Crystal; Symmetry; Case; Functional; Remark; Result; experiment
Hf2ZrVN4; Pmmm; -; LDA; doubtful: it includes the strain energy of another functional's geometry; enthalpy of formation -1.85 eV/atom; -
Hf5C4O; #166; -; MACE-MPA-0 (machine-learned potential); -; minimum optical phonon frequency ω_min at the Γ point (imaginary modes negative) 63.62 cm^-1; -
BeSiN2 (beryllium silicon nitride); #156; -; r²SCAN; -; average volume per atom 8.4 A^3/atom; BeSiN2 (Pna21): volume 8.36 Å³/atom (diffraction)
CuPtBa2Sb2; #187; -; HSE06; -; theoretical band gap 0.00 eV; -
BaCaBiF; P4/nmm; -; SOGGA; -; enthalpy of formation -1.96 eV/atom; -
ZnTe (zinc telluride); #181; -3.6% biaxial strain in the (11-20) plane; PBEsol; -; "hole effective mass (harmonic mean over directions) 0.081 mₑ; energy relative to the unstrained structure 22.46 meV atom⁻¹; average in-plane stress (σ_xx + σ_yy)/2 (tensile > 0) -3.987 GPa"; unstrained ZnTe (zinc blende, F-43m): hole mass 0.6 m_e (single value)
CuPd9Fe2; #123; -; r²SCAN; -; magnetic moment per atom 0.81 μB/atom; -
C22H24Se4; #2; -; GW (G0W0@PBE); -; theoretical minimum direct energy gap 3.010 eV; -
AlIn3SbP2As; #46; +1% biaxial strain in the (001) plane; HSE06; -; theoretical band gap 0.72 eV; -
UAs (uranium arsenide); #225; -; PBEsol; -; "lattice parameter a 5.685 angstrom; crystallographic density D_x 11.31 g/cm3; mean nearest-neighbour distance 2.842 angstrom"; a = 5.77 Å (NaCl type), density 10.77 g/cm³ (face-centred cubic)
rhombohedral zinc germanate; -; -2% uniaxial strain along [0001]; HSE06; -; theoretical band gap 4.05 eV; unstrained Zn2GeO4 (R-3): band gap 4.9 eV (300 K)
C6H13ClN2; #36; at 3 GPa; r2SCAN+D3(BJ); doubtful: two programs disagree under rVV10; CBM effective mass 1.06 mₑ; -
MoZr2C2; #187; -; BEEF-vdW; -; average volume per atom 14.5 A^3/atom; -
Al2Ni3Mn; #164; -; PBEsol; -; enthalpy of formation -0.48 eV/atom; -
IrCo4; C2/m; -2.4% uniaxial strain along [100]; SOGGA; -; "DOS near E_F (about ±0.2 eV) 1.509 states/eV per atom; spin polarization ratio near the Fermi energy -17.50 %; largest on-site spin moment 1.492 Bohr magnetons"; -
IrFeCaGe2; #119; -; HISS; -; theoretical band gap 0.00 eV; -
BiGaSeO6; P312; -; PBEsol; -; ε(0) 26.2; -
scheelite ErAsO4; -; on the lattice of GdAsO4; r2SCANh; -; theoretical band gap 4.72 eV; -
ScTi2AlO6; R3; -; MS0; -; magnetic moment per atom 0.20 μB/atom; -
Pt2ZrLi; #123; -; MACE-MPA-0 (machine-learned potential); -; minimum optical phonon frequency ω_min at the Γ point (imaginary modes negative) 89.49 cm^-1; -
Sr3SnTe4; Pmm2; -1% uniaxial strain along [001]; PBEsol; -; theoretical minimum direct energy gap 0.849 eV; -
Pt6SiSb; P4/mmm; -; PBEsol; -; "crystallographic density D_x 17.73 g/cm3; mean nearest-neighbour distance 2.728 angstrom; lattice parameter a 3.974 angstrom; c-axis lattice parameter 7.828 angstrom; mean Pt-site bond distance (CN = 12) 2.797 angstrom"; -
montroydite (mercury(II) oxide); #62; -; r2SCAN+D3(BJ); -; minimum optical phonon frequency ω_min at the Γ point (imaginary modes negative) 37.46 cm^-1; -
Ru2CuAg3; #38; -1.5% biaxial strain in the (001) plane; r²SCAN; -; "DOS near E_F (about ±0.2 eV) 0.688 states/eV per atom; spin polarization ratio near the Fermi energy -48.82 %; largest on-site spin moment 1.856 Bohr magnetons; energy relative to the unstrained structure 5.439 meV atom⁻¹; average in-plane stress (σ_xx + σ_yy)/2 (tensile > 0) -3.680 GPa"; -
ZnCu2MgO4; #5; -; SevenNet-l3i5 (machine-learned potential); -; average volume per atom 11.4 A^3/atom; -
C4H4I2ZnN2; #74; at 3 GPa; rVV10; -; theoretical band gap 1.06 eV; -
Ti3HfSi4; #47; -; r²SCAN; -; DOS near E_F (about ±0.2 eV) 0.527 states/eV per atom; -
Hf4Se2TeS5; #8; -; optB88-vdW; doubtful; hole effective mass (harmonic mean over directions) 0.309 mₑ; -
Sn3TlY12; #123; -; SevenNet-0 (machine-learned potential); -; bulk modulus 48 GPa; -
PdAg3Au3In5; P3m1; on the lattice of PdNi3Au3In5; PBEsol; -; DOS near E_F (about ±0.4 eV) 0.357 states/eV per atom; -
La8As2Sb2SeS3; C2/m; -; r²SCAN; -; DOS near E_F (about ±0.4 eV) 0.420 states/eV per atom; -
Ga4Ti; #229; -; PBEsol; -; DOS near E_F (about ±0.4 eV) 1.029 states/eV per atom; -